First-principles data

With DFT-PBE, we obtain for HfSnSi2O8 (space group I-4m2) a bulk elastic modulus of 198 GPa.
Calculations on Al2Ga2Te2SeS (space group P3m1) with PET-OMAD-S+D3(BJ) (machine-learned potential) yield a bulk elastic modulus of 36 GPa.
Calculations on Ge₅Si₇ (space group Cm, monoclinic) with PET-OMat-S (machine-learned potential) yield a bulk elastic modulus of 73 GPa.
With PET-OMAD-S (machine-learned potential), we obtain for AlGaPSb (space group P3m1, trigonal) a bulk elastic modulus of 60 GPa.
Calculations on Pd₂Pt₃ (space group C2/m, monoclinic) with EAM (force field) yield a bulk elastic modulus of 279 GPa.
Calculations on Si₅Ge₃Sn₂ (space group R3m, rhombohedral) with DFT-PBE yield a bulk elastic modulus of 61 GPa.
With MACE-MPA-0 (machine-learned potential), we obtain for PtBi2 (space group I4/mmm) a bulk elastic modulus of 42 GPa.
Calculations on CuNi₂Co (space group P4mm, tetragonal) with EAM (force field) yield a bulk elastic modulus of 164 GPa.
Calculations on Si₆SnGe₅ (space group P31m, trigonal) with GFN1-xTB (tight binding) yield a bulk elastic modulus of 77 GPa.
Calculations on Al₂SbAs (space group Pmn2₁, orthorhombic) with DFT-PBEsol yield a bulk elastic modulus of 62 GPa.
Calculations on SnTiCa₂O₆ (space group R3, rhombohedral) with rigid-ion Morse (force field) yield a bulk elastic modulus of 143 GPa.
Calculations on BiSbSe₂Te (space group R3m, rhombohedral) with MACE-MPA-0+D3(BJ) (machine-learned potential) yield a bulk elastic modulus of 37 GPa. As measured, BiSbSe2Te (alloy, R-3m) has a bulk modulus of 46.5 GPa (high-pressure X-ray diffraction).
With PET-MAD-S 1.6 (machine-learned potential), we obtain for Pd₂GeSi (space group P2₁, monoclinic) a bulk elastic modulus of 73 GPa.
Calculations on TiHf₂Si₃C₆ (space group Cm, monoclinic) with PET-MAD-S 1.6+D3(BJ) (machine-learned potential) yield a bulk elastic modulus of 192 GPa.
Calculations on PdPtS2 (space group P2/m) with MACE-MPA-0 (machine-learned potential) yield a bulk elastic modulus of 110 GPa.
Calculations on Al₃Ga₃AsP₅ (space group Cm, monoclinic) with SevenNet-l3i5 (machine-learned potential) yield a bulk elastic modulus of 77 GPa.